Computed values

Task: estimate the PBEsol result for a (010) slab of orthorhombic Al5WTi6 [Cmmm] (12.3 Å slab).
Answer: computed bandgap energy 0.00 eV

Task: estimate the HSE06 result for a (110) slab of monoclinic In3Cu [P21/m] (3.5 Å slab).
Answer: computed bandgap energy 0.00 eV

Q: What does PBEsol give for a neutral Cu antisite on the Al site (Cu_Al) in copper(II) aluminate spinel (supercell of 28 atoms) (remark: doubtful: the average over energy may be far from the value at the Fermi level itself, and can even change the other way)?
A: The density of electronic states g(E) within roughly 0.4 eV on either side of the Fermi level is 0.562 states/eV per atom.

Q: What does r2SCAN give for monoclinic GaIn3Sc2N6 [C2/m]?
A: The formation energy per atom is -0.66 eV per atom.

Q: What does MS2 give for a Nb substitutional on Cd (Nb_Cd) in tetragonal CdAs2 (cadmium diarsenide) [I4122] (1/8 substitution)?
A: The net spin magnetic moment per cell is 1.079 μB and the highest spin magnetic moment among all atomic sites is 0.802 μB.

Task: estimate the r2SCAN+D3(BJ)+SOC result for cubic IrCs3H6 [Fm-3m].
Answer: conduction-band effective mass 0.50 m_e

Task: estimate the MACE-MPA-0 (machine-learned potential) result for orthorhombic VS (vanadium(II) sulfide) [Pnma].
Answer: volume per atom 13.3 A^3/atom
Experimentally, VS (Pnma) has a volume of 14.11 Å³/atom (diffraction).

Task: estimate the LDA result for cubic AlPtCoMn [F-43m].
Answer: density of electronic states g(E) within roughly 0.2 eV on either side of the Fermi level 0.331 states/eV per atom, mean magnitude of the group velocity on the Fermi surface 5.402 10⁵ m/s, spin polarization near the Fermi level 34.73 % and highest spin magnetic moment among all atomic sites 3.438 μB

Q: What does r2SCAN give for monoclinic TlMoOI4 [C2] (remark: not the ground state)?
A: The magnetic moment is 0.14 μB per atom.

Task: estimate the PBEsol result for a (001) surface slab of RhSb (with a thickness of about 10 Å) (remark: doubtful).
Answer: density of electronic states g(E) within roughly 0.2 eV on either side of the Fermi level 0.429 states/eV per atom

Task: estimate the r2SCAN result for a (110) surface slab of AlCoVTi (~8 Å thick, outermost Al replaced by Ga) (remark: doubtful).
Answer: density of electronic states g(E) within roughly 0.2 eV on either side of the Fermi level 0.319 states/eV per atom, spin polarization near the Fermi level 66.96 % and highest spin magnetic moment among all atomic sites 2.291 μB

Q: What does HSEsol give for a (110) surface slab of MgCa2Ba (≈12-Å-thick layer with the outermost Ca substituted by Li, indices in the ordered crystal's lattice basis)?
A: The E_vac − E_F is 2.64 eV.

Q: What does rev-vdW-DF2 give for a (110) slab of tetragonal IrRu2Hf3 [P4/mmm] (9.2 Å slab)?
A: The E_vac − E_F is 4.53 eV.

Task: estimate the HSE06 result for rhombohedral Zn4Mg3S2Se5 [R3m].
Answer: computed largest energy gap near the Fermi level 2.596 eV and computed HOMO-LUMO gap 2.596 eV

Q: What does HSE06 give for a (001) surface slab of Ni2Fe (with a thickness of about 9 Å)?
A: The magnetic moment is 1.59 μB per atom.

Task: estimate the rev-vdW-DF2 result for a neutral Si antisite on the Sn site (Si_Sn) in trigonal SnGe10Si [P3m1] (pure-element reservoirs, 48-atom supercell) (remark: doubtful: it includes the strain energy of another functional's geometry).
Answer: defect formation enthalpy ΔH_f -0.52 eV

Task: estimate the HSE06 result for rhombohedral InCsF3 [R-3].
Answer: computed largest energy gap near the Fermi level 3.949 eV and computed HOMO-LUMO gap 3.949 eV

Task: estimate the PBEsol result for a neutral missing W atom (v_W) in triclinic WLuO4Cl [P-1] (supercell of 28 atoms) (remark: doubtful).
Answer: net spin magnetic moment per cell 0.000 μB and highest spin magnetic moment among all atomic sites 0.664 μB

Q: What does PBEsol give for a (010) slab of orthorhombic Al5GaCo6 [Cmmm] (6.0 Å slab)?
A: The surface energy is 2.43 J m⁻².

Task: estimate the EAM (force field) result for orthorhombic PtCo5Fe3 [Imm2] (remark: doubtful: the cell and its end members may not have kept one structure).
Answer: mixing energy relative to Co8Pt and Fe8Pt in the I4/mmm structure 11.06 meV per atom

Q: What does r2SCAN give for a Ga substitutional on Ti (Ga_Ti) in cubic TiZrBa2O6 [Fm-3m] (1/4 substitution) (remark: doubtful)?
A: The net spin magnetic moment per cell is 0.331 μB and the highest spin magnetic moment among all atomic sites is 0.032 μB.

Q: What does r2SCAN give for a neutral Ca vacancy in CaLa3Te4 [Cmmm] (32-atom cell)?
A: The density of electronic states g(E) within roughly 0.4 eV on either side of the Fermi level is 0.555 states/eV per atom.

Q: What does r2SCAN give for a (110) slab of cubic Al2CuPd [Fm-3m] (8.5 Å slab)?
A: The E_vac − E_F is 4.77 eV.

Task: estimate the PBEsol+D3(BJ) result for K2CdGeS4 [I-42m] (remark: doubtful).
Answer: conduction-band effective mass 0.56 m_e